Calculated properties

compound	space group	case	experiment	functional	remark	V/N [Å3/atom]
ScHf$_3$C$_2$Te$_2$	P-3m1, trigonal	ordering with P-3m1 symmetry, 17% of pairs unlike	-	PET-MAD-S 1.6 (machine-learned potential)	-	17.6
cubic Laves phase PuPt$_2$	-	-	volume 18.53 Å³/atom (diffraction)	PBEsol	-	18.3
Ga2Al2NP3	Cm	-	-	GFN1-xTB (tight binding)	-	19.4
C$_{10}$H$_{10}$I$_2$CdN$_6$O$_2$	P-1, triclinic	-	-	rVV10	-	12.5
YRu2Li3	P6/mmm	-	-	PET-OMat-S (machine-learned potential)	-	16.4
Ga5Al2P4Sb3	R3m	+1.2% biaxial strain in the (10-10) plane	-	r2SCAN	-	24.4
SrHSeBr	P6$_3$mc, hexagonal	-	-	PBEsol	-	26.8
C$_{26}$H$_{12}$S$_8$	P-1, triclinic	at a pressure of 1 GPa	C26H12S8 (P-1) at ambient pressure: volume 12.85 Å³/atom (113 K, diffraction)	rVV10	-	11.8
Nb3Ru4Ag	I4/mmm	-	-	PET-OMat-S (machine-learned potential)	-	16.0
chalcostibite copper antimony disulphide	-	-	volume 20.70 Å³/atom (diffraction)	PBEsol	-	20.0
trisilver arsenate (Ag$_3$AsO$_4$)	P-43n, cubic	biaxial ε$_∥$ = -3%, (001) plane	unstrained Ag3AsO4 (P-43n): volume 14.31 Å³/atom (diffraction)	PBEsol	-	13.9
BaSr$_2$Ti$_3$O$_9$	P-3m1, trigonal	biaxial ε$_∥$ = +0.8%, (0001) plane	-	SevenNet-l3i5 (machine-learned potential)	-	12.7
Cu$_6$Fe$_2$ZrS$_8$	P-4m2, tetragonal	-	-	MACE-MPA-0 (machine-learned potential)	not the ground state	18.2
CdMoF6	R-3	-0.8% biaxial strain in the (0001) plane	-	WC	-	14.3
hexagonal Al$_4$SiC$_4$	-	at a pressure of 3 GPa	Al4SiC4 (P63mc) at ambient pressure: volume 11.20 Å³/atom (298 K, diffraction)	r2SCAN-L	-	11.0
V$_4$Mo$_3$	R-3m, rhombohedral	-	-	PBEsol	-	13.9
VNbWRu$_3$	P4mm, tetragonal	biaxial ε$_∥$ = +0.8%, (001) plane	-	PBEsol	-	14.5
C4H10NO5Re	Pca21	-	volume 9.40 Å³/atom (100 K, diffraction)	HSE06+D3	-	9.5
B$_2$PAs	R3m, rhombohedral	biaxial ε$_∥$ = -1.2%, (10-10) plane	-	MACE-MPA-0 (machine-learned potential)	-	12.6
BaAl$_4$	I4/mmm, tetragonal	-	-	PET-OMAD-S (machine-learned potential)	-	22.9
YNbSe$_4$	C2/c, monoclinic	-	-	r2SCAN	-	24.9
V$_3$NbAl$_2$N$_2$	P3m1, trigonal	biaxial ε$_∥$ = +1.5%, (11-20) plane	-	PBEsol	-	12.3
ordered Sn$_{0.75}$Ge$_{0.25}$O$_2$	Pmmm, orthorhombic	biaxial ε$_∥$ = -0.5%, (010) plane	-	PBEsol	-	11.5
Sr$_4$Zn	I4/mmm, tetragonal	biaxial ε$_∥$ = +2.4%, (100) plane	-	PET-OMAD-S (machine-learned potential)	-	43.6